When Cu4CaAs2 (space group R-3m) is calculated with r2SCAN+rVV10, the formation energy is -0.41 eV per atom.

We ran r2SCAN+rVV10 on rock-salt TlCl (space group Fm-3m) and found that its density is 6.18 g/cm³, its energy above competing phases is 38 meV/atom and its cohesive energy is 3.01 eV/atom. As measured, it has a density of 6.37 g/cm³ (NaCl structure). As measured, TlCl (Pm-3m) has a cohesive energy of 2.6 eV per atom.

When zirconium diselenide (space group Fd-3m) is calculated with r2SCAN with independent particles and r2SCAN's gap, where absorption reaches 1 per μm, the photon energy at which absorption reaches 1 per μm is 0.55 eV.

We ran Boltzmann equation in PET-MAD, on a structure that the potential relaxed and DFT didn't on ullmannite-type IrSbSe (temperature: 300) and found that its share of the lattice thermal conductivity that is tunnelling between modes at 300 K by the Boltzmann equation in a learned potential is 1 %, its share of the heat-carrying phonons' scattering that is by four-phonon collisions at 300 K by the Boltzmann equation in a learned potential is 2 % and its free path beyond which half of the heat is carried at 300 K by the Boltzmann equation in a learned potential is 161.1 nm.

We ran r2SCAN+rVV10 on Cu2Ba3Si4 (space group P-62m) and found that its field gradient Vzz at Cu is 7.68 10²¹ V/m², its asymmetry η of the gradient at Cu is 0.00, its quadrupole resonance frequency of ⁶³Cu is 20.42 MHz and its quadrupole coupling of ⁶³Cu is 40.85 MHz.

When Ir3Mg2Ge (space group P63/mmc) is calculated with PBEsol, the mean linear thermal expansion at 300 K in the full quasi-harmonic approximation by PBEsol is 11.0 10⁻⁶/K and the share of the other modes' expansion at 300 K that stiffening modes cancel, by PBEsol is 4 %.

We ran r2SCAN on Hg2TaHf2Ca (space group P4/mmm) and found that its formation energy is -0.20 eV per atom.

We ran r2SCAN on TiMo3 (space group Fm-3m) and found that its formation energy is -0.10 eV per atom.

We ran r2SCAN+rVV10 on VKOBr2 (space group P4/mmm) and found that its states at Fermi level is 0.322 per eV per atom.

We ran r2SCAN+rVV10 on Al2Zn10Sc (space group Immm) and found that its density is 6.49 g/cm³, its energy above competing phases is 22 meV/atom, its cohesive energy is 2.34 eV/atom and its states at Fermi level is 0.22 per eV per atom.

We ran r2SCAN on BaAg2GeSe4 (space group I222) and found that its volume is 27.1 Å³ per atom. Measurements on BaAg2GeSe4 (I222) find a volume of 26.44 Å³/atom (diffraction).

We ran r2SCAN+rVV10 on HfSeS2 (space group P21/m) and found that its calculated band gap is 0.88 eV.

When InSrLi (space group Pnma) is calculated with PBE, the net magnetic moment is 0.00 μB per atom.

When beta-MnO2 (space group P42/mnm) is calculated with a learned potential, quasi-harmonic to first order, on a structure that the potential relaxed and DFT didn't, the thermal expansion along c at 300 K by a learned potential is 5.8 10⁻⁶/K. Measurements on MnO2 (P42/mnm) find a linear thermal expansion coefficient of 6.93 10⁻⁶/K (β, along c, 298 to 773 K).

When Pd3Mg2Li4Si3 (space group P3m1) is calculated with r2SCAN, the formation energy is -0.52 eV per atom.

We ran r2SCAN+rVV10 on Au2Li3I5 (space group C222) and found that its net magnetic moment is 0.00 μB per atom.

When PdKCsC2 (space group P3m1) is calculated with r2SCAN, the density is 3.71 g/cm³, the energy above competing phases is 27 meV/atom and the cohesive energy is 4.20 eV/atom.

When SnIn3PS3 (space group P3m1) is calculated with rev-vdW-DF2, the calculated band gap is 0.37 eV.

When Ga2BaSe4 (space group Cccm) is calculated with r2SCAN+rVV10, the hole mass in the heaviest direction is 1.20 mₑ, the holes' distance to the next band at their edge is 0.02 eV, the electrons' least distance to the next band, among the states near their edge is 1.02 eV, the holes' least distance to the next band, among the states near their edge is 0.00 eV, the distance from the electrons' edge to the other spin's is 0.00 eV and the distance from the holes' edge to the other spin's is 0.00 eV.

We ran r2SCAN, under hydrostatic pressure on Ti2CaSrO6 (space group R3) and found that its bulk modulus under hydrostatic pressure is 145 GPa.

We ran r2SCAN on Sn2InRh2 (space group P-3m1) and found that its density is 9.57 g/cm³, its cohesive energy is 4.42 eV/atom and its states at Fermi level is 0.24 per eV per atom.

When LiKO (space group Cmce) is calculated with r2SCAN+rVV10, the density is 2.41 g/cm³, the energy above competing phases is 7 meV/atom and the cohesive energy is 3.40 eV/atom.

We ran r2SCAN on InCdRh2 (space group Fm-3m) and found that its density is 11.04 g/cm³, its energy above competing phases is -11 meV/atom, its cohesive energy is 3.97 eV/atom and its states at Fermi level is 0.37 per eV per atom.

When CsGeBr2Cl (space group Cmcm) is calculated with r2SCAN+rVV10 with independent particles and HSE06's gap, at long wavelengths, the long-wave birefringence by independent particles is 0.076 and the long-wave refractive index by independent particles is 2.11.